Within rVV10, InGa7Se6S2 (P3m1) (at 1.5 GPa) is found to have a cell volume per atom of 24.3 Å3/atom.
Within vdW-DF3-opt2, C2 Ge1 Si5 (No. 38) (P = 4.5 GPa) is found to have a cell volume per atom of 14.7 Å3/atom.
elpasolite caesium lithium yttrium chloride (No. 225) was studied in PET-OMat-S (machine-learned potential), where its cell volume per atom equals 29.9 Å3/atom. Experiment gives it a volume of 28.82 Å³/atom (diffraction).
Au1 In1 Zr1 (No. 216) was studied in DFT-HSE06, where its cell volume per atom equals 22.4 Å3/atom.
Mo1 Sc2 Si5 (No. 107) was studied in DFT-r2SCAN, where its cell volume per atom equals 15.2 Å3/atom.
FePt2Ni (P4/mmm) (-2.25% uniaxial strain along [001]) was studied in DFT-HSE06, where its cell volume per atom equals 13.7 Å3/atom.
Within MACE-MPA-0 (machine-learned potential), C1 N2 Nb6 (No. 162) is found to have a cell volume per atom of 13.9 Å3/atom.
Rh4 Ta3 V1 (No. 139) was studied in DFT-r2SCAN, where its cell volume per atom equals 15.1 Å3/atom.
Al4AsO3 (I4/mmm) was studied in SevenNet-0 (machine-learned potential), where its cell volume per atom equals 12.8 Å3/atom.
Within DFT-r2SCAN, Al2 Ir1 Pt2 (No. 164) is found to have a cell volume per atom of 15.1 Å3/atom.
PbSiO3 (Pm-3m) was studied in optPBE-vdW, where its cell volume per atom equals 10.6 Å3/atom. As measured, PbSiO3 (P2/c) has a volume of 14.79 Å³/atom (diffraction).
NbSi2 (niobium disilicide) (No. 63) (under biaxial strain of +2.4% in the (001) plane) was studied in DFT-HSE06, where its cell volume per atom equals 15.3 Å3/atom. Experiment gives unstrained NbSi2 (P6222) a volume of 14.60 Å³/atom (diffraction).